Formula	Space group	Case	Theory	Remark	Result	measured
L10 TaIr	-	uniaxial [100] strain of +1.5%	r2SCAN meta-GGA	without LO-TO splitting	highest optical phonon frequency at Γ 173 cm⁻¹	-
SrAuPtSi2	No. 119	-	WC	-	density of states N(E) averaged over approximately E_F ± 0.2 eV 0.468 states/eV per atom	-
WMoN	No. 74	-	r2SCAN meta-GGA	-	atomic volume 12.1 Å³/atom	-
GeGaAsS	P3m1	-	RPA@r2SCAN	-	E_form -0.43 eV/atom	-
BeHg6Te7	R3m	-	r2SCAN meta-GGA	-	E_form -0.19 eV/atom	-
MgYSn2	I4/mmm	-	r2SCAN meta-GGA	-	atomic volume 24.5 Å³/atom	-
CaAg5	No. 191	-	GGA-PBEsol	-	atomic volume 20.1 Å³/atom	-
Nb3Cu2Al	No. 123	-	HSE06 hybrid DFT	-	density of states N(E) averaged over approximately E_F ± 0.2 eV 0.517 states/eV per atom	-
MgCdZn2S4	No. 8	-	r2SCAN meta-GGA	-	calculated min. direct gap 2.472 eV	-
Sr2PdTeO6	No. 12	-	r2SCAN meta-GGA	-	a 10.76 angstrom; lattice parameter b 5.406 angstrom; c 5.050 angstrom; D_calc 6.067 g/cm³; mean NN distance 2.046 angstrom; conventional unit-cell parameter β 109.7 degrees	-
In3Al2P2Sb3	R3m	+3% biaxial strain in the (0001) plane	HSE06 hybrid DFT	-	calculated band gap 0.30 eV	-
KAgTiF6	No. 149	-	BLYP	-	elastic constant C33 24.13 GPa; elastic constant C44 10.60 GPa; Voigt-Reuss-Hill Poisson ratio ν_VRH 0.327; longitudinal sound velocity v_l (polycrystalline) 3.567 km s⁻¹; polycrystalline shear wave velocity 1.808 km s⁻¹; Debye temperature from elastic constants 228.1 K	-
ZrTiSnS6	No. 156	uniaxial [11-20] strain of -1%	r2SCAN+D3(BJ)	-	atomic volume 21.5 Å³/atom	-
MgHf2Ir	No. 225	-	PET-OMAD-S (machine-learned potential)	-	lowest optical-branch frequency at the BZ center (negative for an imaginary mode) 67.74 cm⁻¹	-
Al6As5Sb	No. 156	-	PET-MAD-S 1.6 (machine-learned potential)	-	E_form -0.53 eV/atom	-
FePb	No. 191	-	HSE06 hybrid DFT	-	calculated band gap 0.00 eV	-
EuMn2P2	P-3m1	-	PET-OMat-S (machine-learned potential)	-	atomic volume 17.3 Å³/atom	-
SrHgSn	No. 186	+2% strain along the [0001] axis, no transverse cell relaxation	r2SCAN meta-GGA	without LO-TO splitting	highest optical phonon frequency at Γ 132 cm⁻¹	-
BeO	P42/mnm	-1% uniaxial strain along [110]	HSE06 hybrid DFT	-	calculated band gap 9.21 eV	unstrained BeO (wurtzite, P63mc): band gap 10.6 eV
Ga3P2As	No. 156	-2.25% biaxial strain in (0001), no Poisson relaxation	GGA-PBEsol	-	mean NN distance 2.339 angstrom; shortest As–X distance (X in the first shell) 2.374 angstrom; maximum first-shell As–neighbour separation r_max 2.421 angstrom	-
Mg2ZnC3N6	C2/m	at 16 GPa	PET-MAD-S 1.6 (machine-learned potential)	-	atomic volume 9.3 Å³/atom	-
CaCu2Se2	No. 164	-	r2SCAN meta-GGA	-	lowest optical-branch frequency at the BZ center (negative for an imaginary mode) 50.27 cm⁻¹	-
Mg2YSbO6	No. 148	-	EV93	-	CBM effective mass 0.47 m_e	-
ScRuRh2B	No. 123	-	HSE06 hybrid DFT	-	density of states N(E) averaged over approximately E_F ± 0.2 eV 0.332 states/eV per atom	-
TaZnRhAl	No. 216	-	PET-OMAD-S (machine-learned potential)	-	G_Hill 25.44 GPa; Hill-averaged Young's modulus 72.84 GPa; Voigt-Reuss-Hill Poisson ratio ν_VRH 0.431	-
Ba2Zn4BiP3	No. 21	-	MACE-MPA-0 (machine-learned potential)	doubtful: it relaxed to a cell whose proportions differ from the given one's by over 8%	bulk modulus B 62 GPa	-
In3Ga2AlSb6	No. 21	-	r2SCAN meta-GGA	-	E_form -0.23 eV/atom	-
Pd4Se3S5	P3m1	-	mBEEF	-	calculated band gap 0.00 eV	-
La4CS2	No. 65	-	GGA-PBEsol	-	lowest optical-branch frequency at the BZ center (negative for an imaginary mode) 84.90 cm⁻¹; λ 0.261; electron MFP at 300 K 6.850 nm	-
Cs2Li2Cd2Te3Se	No. 5	-	DD-RSH-CAM	-	calculated min. direct gap 2.941 eV	-
WNi3	P63/mmc	-	GGA-PBEsol	-	density of states N(E) averaged over approximately E_F ± 0.2 eV 0.952 states/eV per atom; G_Hill 106.2 GPa; Hill-averaged Young's modulus 281.5 GPa; elastic constant C11 434.7 GPa; elastic constant C12 224.9 GPa; elastic constant C13 152.3 GPa	-
SnGeO4	No. 119	pressure: 15 GPa	r2SCAN meta-GGA	-	a 3.789 angstrom; c 9.364 angstrom; D_calc 6.306 g/cm³; mean NN distance 1.882 angstrom; shortest O–X distance (X in the first shell) 1.834 angstrom; maximum first-shell O–neighbour separation r_max 2.068 angstrom	-